NaP3O8 (C2/m) (-1% uniaxial strain parallel to [001]) was studied in QSGW, where its calculated minimum direct band gap equals 9.751 eV.
C2N4O4S3 (C2/c) was studied in HSE06+D3, where its calculated minimum direct band gap equals 2.805 eV.
Within GGA-PBEsol, Cs2SnCl3Br (I4mm) is found to have a calculated minimum direct band gap of 1.310 eV.
Ba2CN2H2 (P-3m1) was studied in GGA-PBEsol, where its calculated minimum direct band gap equals 3.065 eV.
Within M08-HX, CsKCu2C4 (P4/mmm) is found to have a calculated minimum direct band gap of 5.251 eV and a median energy of optical excitations of 10.08 eV.
An ultrathin sheet of ZrSnSSe3 (in-plane uniaxial ε = +2%, ⊥ shortest lattice translation, other dimensions kept constant) was studied in r²SCAN, where its calculated minimum direct band gap equals 0.937 eV.
Within evGW0@r²SCAN, SrCF (C2/m) (biaxial ε_∥ = -3%, (001) plane) is found to have a calculated minimum direct band gap of 6.927 eV.
Cd2Zn3S3Te2 (R3m) (keeping the Mg2Zn3S3Te2 lattice) was studied in r²SCAN+rVV10, where its calculated minimum direct band gap equals 0.875 eV.
Within HSE, Hg2Be3Se3Te2 (Cm) is found to have a calculated minimum direct band gap of 1.377 eV.
Sr2ZnO3 (P-3m1) (keeping the Ca2ZnO3 lattice) was studied in rMS-RPBEl, where its calculated minimum direct band gap equals 3.652 eV.
Si6CSn4Ge (P1) (P = 6 GPa) was studied in LAK, where its calculated minimum direct band gap equals 0.411 eV.
Ge2H12Ga2N2 (P21/c) was studied in LDA, where its calculated minimum direct band gap equals 3.571 eV.
Cs4Ag2PAs (Amm2) (biaxial ε_∥ = -0.8%, (100) plane) was studied in revPBE0, where its calculated minimum direct band gap equals 2.387 eV.
When BaAl2B2O7 (R32) is measured, the optical gap is 6.19 eV. Within HSE, BaAl2B2O7 (Cmcm) is found to have a calculated minimum direct band gap of 7.168 eV.
In experiments on unstrained AgCd2GaS4 (orthorhombic, Pmn21), the optical gap is 2.15 eV (300 K). AgCd2GaS4 (Pm) (keeping the AgCd2GaSe4 lattice) was studied in HSE, where its calculated minimum direct band gap equals 0.635 eV.
CdZrF6 (P-31c) (biaxial ε_∥ = -1.5%, (0001) plane) was studied in WC, where its calculated minimum direct band gap equals 5.993 eV.